At the GGA-PBE level, CoSbO₄ [I4̄m2] ((100)-plane biaxial strain: +0.8%) shows a density of electronic states g(E) within roughly 0.2 eV on either side of the Fermi level of 0.375 states/eV per atom, an electron spin polarization in an energy window around EF of -52.08 %, a total energy per atom referenced to zero strain of 1.376 meV per atom and a ⟨σ∥⟩ (tension positive) of 2.524 GPa.

At the r²SCAN level, ThPb [I41/amd] shows a density of electronic states g(E) within roughly 0.2 eV on either side of the Fermi level of 0.893 states/eV per atom and a Fermi velocity averaged over the Fermi surface of 4.057 10⁵ m/s.

According to GGA-PBEsol, SnPb₄C₃Ge₂ [P3m1] has a density of electronic states g(E) within roughly 0.2 eV on either side of the Fermi level of 0.412 states/eV per atom.

According to GGA-PBE, Bi [P4/nmm] has a density of electronic states g(E) within roughly 0.2 eV on either side of the Fermi level of 0.605 states/eV per atom and a Fermi velocity averaged over the Fermi surface of 12.89 10⁵ m/s.

At the rVV10 level, corundum-type Ti₂O₃ [R3̄c] ([0001] axis strained by +1.5%, remaining dimensions unchanged) (remark: doubtful) shows a density of electronic states g(E) within roughly 0.2 eV on either side of the Fermi level of 0.485 states/eV per atom.

Measurements on unstrained PdMnSb (F-43m) find an ordered moment of 3.95 μB (for Mn, XMCD sum rules). According to GGA-PBE, PdMnSb [F4̄3m] (lattice fixed to that of NiMnSb) has a density of electronic states g(E) within roughly 0.2 eV on either side of the Fermi level of 0.209 states/eV per atom, a Fermi velocity averaged over the Fermi surface of 9.518 10⁵ m/s, an electron spin polarization in an energy window around EF of 96.56 % and a largest on-site spin moment of 3.731 μ_B.

At the rSCAN level, rock-salt CdTe [Fm3̄m] ((001)-plane biaxial strain: -1.5%) shows a density of electronic states g(E) within roughly 0.2 eV on either side of the Fermi level of 0.337 states/eV per atom, a Fermi velocity averaged over the Fermi surface of 5.204 10⁵ m/s, a total energy per atom referenced to zero strain of 4.019 meV per atom and a ⟨σ∥⟩ (tension positive) of -1.584 GPa.

At the r2SCAN+rVV10 level, MoReS₄ [P6̄m2] (external pressure of 6 GPa) shows a density of electronic states g(E) within roughly 0.2 eV on either side of the Fermi level of 0.443 states/eV per atom.

At the MS2 level, SnGePb₄ [P3m1] shows a density of electronic states g(E) within roughly 0.2 eV on either side of the Fermi level of 0.223 states/eV per atom.

According to GGA-PBEsol, MnP-type NiSi [Pnma] (-1% biaxial strain in the (001) plane) has a density of electronic states g(E) within roughly 0.2 eV on either side of the Fermi level of 0.252 states/eV per atom, a total energy per atom referenced to zero strain of 2.366 meV per atom and a ⟨σ∥⟩ (tension positive) of -3.219 GPa.

According to GGA-PBE, Ag2CoO2 [R-3m] (remark: doubtful) has a density of electronic states g(E) within roughly 0.2 eV on either side of the Fermi level of 0.369 states/eV per atom and an electron spin polarization in an energy window around EF of -48.41 %.

At the GGA-PBEsol level, Zr2Si3C3Sn2 [P3m1] shows a density of electronic states g(E) within roughly 0.2 eV on either side of the Fermi level of 0.531 states/eV per atom.